Calculated properties

formula & space group & case & functional & remark & net spin moment [μB per atom] & experimental value \\
\hline
Zr2FeIr & #123 & magnetic configuration: parallel & DFT-LDA & - & 0.18 & - \\
MnCoB2 & #26 & under 6 GPa pressure & DFT-LDA & - & 0.42 & Co0.5Mn0.5B (alloy, Pnma) at ambient pressure: saturation moment per atom 0.4245 μB (VSM) \\
Cs4IrS4 & #12 & uniaxial strain ε = +3% along [100] & optB88-vdW & not the ground state & 0.33 & - \\
Chevrel-phase UMo6S8 & - & biaxially strained by +2% in the (10-10) plane & PBEsol+D3(BJ)-ATM & - & 0.13 & - \\
CoAg2Cu2 & #139 & under biaxial strain of +2% in the (001) plane, other dimensions fixed & DFT (PBEsol) & - & 0.30 & - \\
Mn3Fe7Pt2Pd2 & #99 & - & GAM & not the ground state & 2.29 & - \\
CuCr4AlSe8 & #216 & uniaxial strain ε = -1% along [110] & HSE06 hybrid DFT & - & 0.86 & - \\
Pd4Mn5 & Immm & - & HLE17 & not the ground state & 2.41 & - \\
Mg2MnWO6 & #14 & FM state & HSE06 hybrid DFT & - & 0.50 & - \\
Ba2VO4 & #139 & - & PBEsol+SOC & - & 0.11 & - \\
stannite-type CuMn2InSe4 & #121 & uniaxial strain ε = -1% along [110] & vdW-DF-C09 & - & 0.00 & - \\
BiNi2F9 & #150 & - & r2SCAN meta-GGA & - & 0.17 & - \\